Q: What does r2SCAN+U give for orthorhombic potassium hypochromate (No. 62)?
A: The calculated Eg^dir is 0.73 eV.

Task: estimate the hybrid DFT (HSE06) result for cubic barium orthotellurate (No. 225).
Answer: calculated Eg^dir 5.35 eV

Q: What does HSE06+D3 give for rhombohedral LaBi₃O₂Se₄ (No. 160)?
A: The calculated Eg^dir is 1.28 eV, the density is 7.94 g/cm³ and the decomposition energy ΔEd (compound minus competing phases) is 38 meV atom⁻¹.

Q: What does hybrid DFT (HSE06) give for monoclinic uranyl hydroxide (No. 14)?
A: The calculated Eg^dir is 4.65 eV.

Q: What does hybrid DFT (HSE06) give for rhombohedral indium tin bromide (InSnBr₃) (No. 161)?
A: The calculated Eg^dir is 3.42 eV.

Q: What does r2SCANh give for hexagonal lead(II) fluoride (No. 194)?
A: The calculated Eg^dir is 5.57 eV, the density is 9.17 g/cm³ and the decomposition energy ΔEd (compound minus competing phases) is 110 meV atom⁻¹.
Measurements on PbF2 (cubic, Fm-3m) find a band gap of 5.0 eV. Measurements on PbF2 (phase not stated) find a density of 8.24 g/cm³ (293 K, one of two values).

Task: estimate the hybrid DFT (HSE06) result for tetragonal K₂LaS₄Cl (No. 122).
Answer: calculated Eg^dir 3.61 eV

Task: estimate the hybrid DFT (HSE06) result for orthorhombic RbCo₂TeO₆ (No. 40).
Answer: calculated Eg^dir 3.71 eV

Q: What does DFT (PBE) give for Sr2BiI (R-3m)?
A: The calculated Eg^dir is 0.98 eV.

Q: What does hybrid DFT (HSE06) give for orthorhombic potassium copper hafnium sulfide (KCuHfS₃) (No. 63)?
A: The calculated Eg^dir is 1.69 eV.
Measurements on KCuHfS3 (Cmcm) find an optical gap of 1.7 eV (roughly, at an unstated temperature, by diffuse reflectance, on a powder).

Q: What does hybrid DFT (HSE06) give for tetragonal LiMn(O₂)(PO₄) (No. 84)?
A: The calculated Eg^dir is 2.55 eV and the density is 3.36 g/cm³.

Task: estimate the hybrid DFT (HSE06) result for Sn2SeBr2 (R-3m).
Answer: calculated Eg^dir 1.21 eV

Q: What does HSEsol give for tetragonal cesium cadmium tin selenide (Cs₂CdSnSe₄) (No. 121)?
A: The calculated Eg^dir is 2.65 eV, the calculated fundamental gap including spin–orbit effects is 2.49 eV, the density is 5.20 g/cm³ and the decomposition energy ΔEd (compound minus competing phases) is 10 meV atom⁻¹.

Task: estimate the hybrid DFT (HSE06) result for RbPrO2 (Cmcm) (remark: 4f levels left out).
Answer: calculated Eg^dir 4.15 eV

Q: What does DFT (r2SCAN) give for trigonal Sr₃P₂S₈ (No. 147)?
A: The calculated Eg^dir is 2.66 eV.

Q: What does hybrid DFT (HSE06) give for SrI2 (Pnma)?
A: The calculated Eg^dir is 4.77 eV.

Q: What does hybrid DFT (HSE06) give for rhombohedral barium lead telluride (BaPbTe₂) (No. 166)?
A: The calculated Eg^dir is 2.23 eV.

Q: What does hybrid DFT (HSE06) give for trigonal Na₂Al₂O(BO₃)₂ (No. 149)?
A: The calculated Eg^dir is 6.22 eV.

Task: estimate the DFT (r2SCAN) result for orthorhombic magnesium chromium phosphide (MgCrP) (No. 62).
Answer: calculated Eg^dir 0.44 eV

Task: estimate the hybrid DFT (HSE06) result for tetragonal ErBrF₂ (No. 136) (remark: 4f levels left out).
Answer: calculated Eg^dir 6.22 eV

Task: estimate the hybrid DFT (HSE06) result for monoclinic MnCrSeS (No. 8).
Answer: calculated Eg^dir 1.94 eV

Task: estimate the r2SCAN+rVV10 result for 1T-zirconium disulfide.
Answer: calculated Eg^dir 1.80 eV

Q: What does DFT (r2SCAN) give for orthorhombic nickel(II) sulfate (No. 63)?
A: The calculated Eg^dir is 2.84 eV.

Q: What does hybrid DFT (HSE06) give for tetragonal calcium lanthanum selenide (CaLa₂Se₄) (No. 123)?
A: The calculated Eg^dir is 0.84 eV.

Task: estimate the hybrid DFT (HSE06) result for half-Heusler TiPdSn (F-43m).
Answer: calculated Eg^dir 1.68 eV and density 7.80 g/cm³

Task: estimate the HSEsol result for monoclinic Si₂P₂S (No. 9).
Answer: calculated Eg^dir 2.57 eV and density 2.54 g/cm³

Task: estimate the hybrid DFT (HSE06) result for monoclinic rubidium magnesium mercury bromide (Rb₂MgHgBr₆) (No. 12).
Answer: calculated Eg^dir 2.96 eV

Task: estimate the DFT (r2SCAN) result for KScW2O8 (P-3m1).
Answer: calculated Eg^dir 4.64 eV

Q: What does hybrid DFT (HSE06) give for CaAl2Si2-type BaCd2As2 (P-3m1)?
A: The calculated Eg^dir is 0.98 eV.
When BaCd2As2 (P-3m1) is measured, the band gap is 0.73 eV (powder, photoluminescence).

Task: estimate the hybrid DFT (HSE06) result for monoclinic bismuth osmium sulfide (BiOsS) (No. 14).
Answer: calculated Eg^dir 1.46 eV

Q: What does r2SCANh give for Rb2InH2(BH4) (P21/m)?
A: The calculated Eg^dir is 1.57 eV, the density is 2.68 g/cm³ and the decomposition energy ΔEd (compound minus competing phases) is 29 meV atom⁻¹.

Task: estimate the hybrid DFT (HSE06) result for trigonal hafnium zirconium oxide (Hf₂ZrO₆) (No. 164).
Answer: calculated Eg^dir 5.30 eV